- LaPd2Sn2 (C2/m): HSE06 volume 23.0 Å³ per atom
- AlSbO4 (P3_121): vdW-DF2 volume 16.2 Å³ per atom
- cubic perovskite CaSnO3 (Pm-3m): PBEsol volume 13.0 Å³ per atom [observed: volume 10.97 Å³/atom (diffraction)]
- BeCdSSe (R3m): r²SCAN volume 21.1 Å³ per atom
- Pd2AuCu2 intermetallic (C2/m): HSE06 volume 14.4 Å³ per atom
- copper titanium telluride (Cu4TiTe4) (I-42m), under an applied pressure of 2 GPa: PET-OMAD-S (machine-learned potential) volume 22.4 Å³ per atom
- Nb2MnRu intermetallic (Fm-3m): LDA volume 14.3 Å³ per atom
- Rb2CdF2I2 (I4/mmm): BEEF-vdW volume 31.8 Å³ per atom
- MoSSe (Cm): LDA volume 18.3 Å³ per atom
- CsHBrI (Pm): LDA volume 37.2 Å³ per atom
- Pb2SnSe2Te (P-3m1): PBEsol volume 29.3 Å³ per atom
- In3GaP3As (Pm), (001) plane strained biaxially by -0.75%: LDA volume 23.8 Å³ per atom
- SrCdAsI (R-3m), (0001) plane strained biaxially by +1%: PET-OMat-S+D3(BJ) (machine-learned potential) volume 32.3 Å³ per atom
- LuCuSn (P63mc): PET-MAD-S 1.6 (machine-learned potential) volume 20.3 Å³ per atom
- InGa2SbAs2 (Imm2): PBEsol volume 26.4 Å³ per atom
- zinc-blende MgTe: LDA volume 32.2 Å³ per atom [observed: MgTe (P63mc): volume 33.00 Å³/atom (diffraction)]
- zirconium nickel phosphide (ZrNi2P2) (I4/mmm), (100) plane strained biaxially by +1%: MS-B86bl volume 13.0 Å³ per atom
- lithium silver scandium oxide (LiAg2Sc3O6) (C2/m): MACE-MPA-0 (machine-learned potential) volume 14.0 Å³ per atom
- gallium aluminum nitride (GaAl3N4) (P-43m), (111) plane strained biaxially by +0.75%: r²SCAN-L volume 10.8 Å³ per atom
- Cs2CaH2F2 (I4/mmm), at 1 GPa: HSE06 volume 22.1 Å³ per atom
- WNb2VC4 (Pmm2): SevenNet-l3i5 (machine-learned potential) volume 10.7 Å³ per atom
- BeCu2GeSe3S (Cm): HSE06 volume 19.6 Å³ per atom
- aluminum sulfide (AlS) (P6_3/mmc), under an applied pressure of 1.5 GPa: optPBE-vdW volume 21.5 Å³ per atom
- ZrNbGaC (P63mc): HSEsol+SOC volume 15.1 Å³ per atom
- indium gallium aluminum arsenide (InGa2AlAs4) (I-42m): rVV10 volume 25.4 Å³ per atom
- double perovskite Ba2MgMoO6: WC volume 13.1 Å³ per atom
- Li2Tl2STe3 (C2), (001) plane strained biaxially by -0.5%: r²SCAN volume 31.3 Å³ per atom
- Ta4RhAu3 (I4/mmm): SevenNet-0 (machine-learned potential) (remark: doubtful: it relaxed to a cell whose proportions differ from the given one's by over 8%) volume 17.4 Å³ per atom
- KMgBi (P4/nmm), at 2 GPa: HSE06 volume 31.3 Å³ per atom
- M'-YTaO4 (P2/c), -0.5% biaxial strain in the (010) plane: CHGNet 0.3.0 (machine-learned potential) volume 12.7 Å³ per atom [observed: unstrained YTaO4 (P2/c): volume 12.25 Å³/atom (diffraction)]
- BaMgAg intermetallic (P4/nmm): r²SCAN volume 31.9 Å³ per atom
- SnPbAuI7 (P1): SG4 volume 37.4 Å³ per atom